## Cd3Mg2Te6Zn (space group P2), Bi atom occupying a Cd lattice site (Bi_{Cd}) (site 1 of 2), site fraction 1/6
GGA-PBE results
lattice parameter a: 6.550 Å
lattice parameter b: 6.600 Å
unit cell dimension c: 10.37 Å
doped-site bond distance d_avg, averaged over the 4 nearest neighbours: 3.114 Å
relative change in volume per atom: 2.533 %

## AuRbSe (space group Cmcm), biaxially strained by +1.6% in the (100) plane
GGA-PBEsol results
lattice parameter a: 6.756 Å
lattice parameter b: 8.492 Å
unit cell dimension c: 6.901 Å
experiment: AuRbSe (Cmcm): a = 6.782, b = 8.332, c = 6.744 Å (diffraction, on the paper's own axes)

## D019 AlTi3, Mn atom occupying a Ti lattice site (Mn_{Ti}), site fraction 1/18
GGA-PBEsol results
lattice parameter a: 5.658 Å
unit cell dimension c: 4.577 Å
doped-site bond distance d_avg, averaged over the 12 nearest neighbours: 2.788 Å
relative change in volume per atom: -1.542 %

## Cs2Te5 (space group Cmcm), Ba atom occupying a Cs lattice site (Ba_{Cs}) (site 2 of 2), doped with 12.5% barium
GGA-PBEsol results
lattice parameter a: 9.328 Å
lattice parameter b: 11.96 Å
unit cell dimension c: 9.901 Å
doped-site bond distance d_avg, averaged over the 10 nearest neighbours: 3.788 Å
relative change in volume per atom: -2.333 %

## GeSi2Sn (space group R3m), Sb atom occupying a Sn lattice site (Sb_{Sn}), site fraction 1/7
GGA-PBEsol results
lattice parameter a: 4.066 Å
unit cell dimension c: 20.06 Å
doped-site bond distance d_avg, averaged over the 4 nearest neighbours: 2.607 Å
relative change in volume per atom: -0.075 %

## AlInN2 (space group R3m), S atom occupying a N lattice site (S_{N}) (next to 1 Al and 3 In), site fraction 1/14
GGA-PBEsol results
lattice parameter a: 3.336 Å
unit cell dimension c: 16.76 Å
doped-site bond distance d_avg, averaged over the 4 nearest neighbours: 2.374 Å
relative change in volume per atom: 4.431 %

## CoNi3Si8 (space group Pmmm)
r²SCAN results
lattice parameter a: 3.790 Å
lattice parameter b: 5.315 Å
unit cell dimension c: 7.585 Å

## zinc-blende CdSe (space group F-43m), S substituting for Se, 1 in 16
GGA-PBEsol results
lattice parameter a: 6.074 Å
doped-site bond distance d_avg, averaged over the 4 nearest neighbours: 2.542 Å
relative change in volume per atom: -0.806 %

## gamma-TiCu (space group P4/nmm)
GGA-PBE results
lattice parameter a: 3.127 Å
unit cell dimension c: 5.924 Å
theoretical density: 6.388 g/cm³
avg. NN distance r_NN: 2.608 Å
separation of the closest pair of atoms: 2.571 Å
experiment: a = 3.12, c = 5.92 Å (B11); TiCu (amorphous): density = 6.25 g/cm³

## As2Ga4InP3 (space group R3m)
GGA-PBEsol results
lattice parameter a: 3.969 Å
unit cell dimension c: 48.69 Å
theoretical density: 4.774 g/cm³
avg. NN distance r_NN: 2.388 Å
separation of the closest pair of atoms: 2.343 Å

## Ge3N8SiSn2 (space group Cm), Ga atom occupying a Ge lattice site (Ga_{Ge}) (6-fold site), site fraction 1/6
GGA-PBEsol results
lattice parameter a: 10.34 Å
lattice parameter b: 5.935 Å
unit cell dimension c: 6.019 Å
doped-site bond distance d_avg, averaged over the 6 nearest neighbours: 2.062 Å
relative change in volume per atom: 0.411 %

## Lu3N5Sc2 (space group R-3m), O atom occupying a N lattice site (O_{N}) (site 1 of 3), doped with 6.67% oxygen
GGA-PBE results
lattice parameter a: 3.294 Å
unit cell dimension c: 40.30 Å
doped-site bond distance d_avg, averaged over the 6 nearest neighbours: 2.393 Å
relative change in volume per atom: -0.390 %

## CdZnS2 (space group P-4m2), Al substituting for Cd, 1 in 8
r²SCAN results
lattice parameter a: 3.965 Å
unit cell dimension c: 5.672 Å
doped-site bond distance d_avg, averaged over the 4 nearest neighbours: 2.292 Å
relative change in volume per atom: -0.197 %

## SnGe13Si2 (space group P3m1)
GGA-PBE results
lattice parameter a: 4.076 Å
unit cell dimension c: 26.79 Å

## Ti2PtAu (space group P4/mmm)
GGA-PBEsol results
lattice parameter a: 2.816 Å
unit cell dimension c: 7.849 Å
theoretical density: 13.02 g/cm³
avg. NN distance r_NN: 2.764 Å
separation of the closest pair of atoms: 2.747 Å

## BiKMg, (100)-oriented film, ~7 Å thick, indexed on the ordered crystal's axes
GGA-PBEsol results
lattice parameter a: 4.870 Å
lattice parameter b: 8.349 Å
avg. NN distance r_NN: 3.114 Å
thickness between the outermost atoms: 5.193 Å

## GaIn3N4 (space group P3m1)
GGA-PBEsol results
lattice parameter a: 3.448 Å
unit cell dimension c: 11.24 Å

## CSi2 (space group Imm2)
GGA-PBE results
lattice parameter a: 3.232 Å
lattice parameter b: 10.14 Å
unit cell dimension c: 4.807 Å
theoretical density: 2.874 g/cm³
avg. NN distance r_NN: 1.989 Å
separation of the closest pair of atoms: 1.925 Å

## In2TeSe (space group Cm)
PBE+D3(BJ) results
lattice parameter a: 21.60 Å
lattice parameter b: 4.169 Å
unit cell dimension c: 8.834 Å
theoretical density: 5.659 g/cm³
avg. NN distance r_NN: 2.721 Å
conventional-cell β: 105.2 degrees

## AsPtSr (space group P63/mmc), Ca atom occupying a Sr lattice site (Ca_{Sr}), doped with 12.5% calcium
r²SCAN results
lattice parameter a: 4.254 Å
unit cell dimension c: 8.998 Å
doped-site bond distance d_avg, averaged over the 12 nearest neighbours: 3.304 Å
relative change in volume per atom: -0.900 %

## NbRu2Ti (space group P4/mmm), Mn atom occupying a Ru lattice site (Mn_{Ru}), site fraction 1/16
GGA-PBEsol results
lattice parameter a: 4.366 Å
unit cell dimension c: 3.092 Å
doped-site bond distance d_avg, averaged over the 8 nearest neighbours: 2.616 Å
relative change in volume per atom: -0.640 %

## O4SiTi (space group I-4m2), -1.5% biaxial strain in the (001) plane, indexed on the ordered cell
GGA-PBE results
lattice parameter a: 5.538 Å
unit cell dimension c: 8.127 Å

## MoN2Ta (space group P63/mmc)
GGA-PBE results
remark: doubtful: the cell's symmetry or starting geometry may have kept it from a lower structure
lattice parameter a: 2.906 Å
unit cell dimension c: 11.50 Å

## rock-salt PbSe (space group Fm-3m)
rev-vdW-DF2 results
lattice parameter a: 6.167 Å
experiment: a = 6.124 Å (cubic, 299 K)

## Co4NbTi (space group F-43m)
LDA results
lattice parameter a: 6.537 Å

## Co2Fe (space group P-3m1)
GGA-PBE results
lattice parameter a: 2.515 Å
unit cell dimension c: 6.195 Å
theoretical density: 8.500 g/cm³
avg. NN distance r_NN: 2.488 Å
separation of the closest pair of atoms: 2.474 Å

## C15 Au2Bi, Sn atom occupying a Bi lattice site (Sn_{Bi}), site fraction 1/8
GGA-PBE results
lattice parameter a: 8.072 Å
doped-site bond distance d_avg, averaged over the 16 nearest neighbours: 3.375 Å
relative change in volume per atom: -0.358 %

## Hg5S3Te2 (space group R3m)
r²SCAN results
lattice parameter a: 4.370 Å
unit cell dimension c: 53.84 Å
theoretical density: 7.577 g/cm³
avg. NN distance r_NN: 2.615 Å
separation of the closest pair of atoms: 2.538 Å

## AgAl4Ni3 (space group Cmmm)
GGA-PBEsol results
lattice parameter a: 5.988 Å
lattice parameter b: 11.81 Å
unit cell dimension c: 2.877 Å
theoretical density: 6.395 g/cm³
avg. NN distance r_NN: 2.519 Å
average distance between Ag and its 14 nearest neighbours: 2.778 Å

## Mg2O3Zn (space group P-6m2)
r²SCAN results
lattice parameter a: 3.475 Å
unit cell dimension c: 12.71 Å

## AgCoSb2 (space group P-3m1)
LDA results
lattice parameter a: 4.020 Å
unit cell dimension c: 5.422 Å
theoretical density: 8.980 g/cm³
avg. NN distance r_NN: 2.596 Å
separation of the closest pair of atoms: 2.557 Å

## AlBInN3 (space group Cm)
GGA-PBEsol results
lattice parameter a: 12.56 Å
lattice parameter b: 2.918 Å
unit cell dimension c: 7.832 Å
conventional-cell β: 111.0 degrees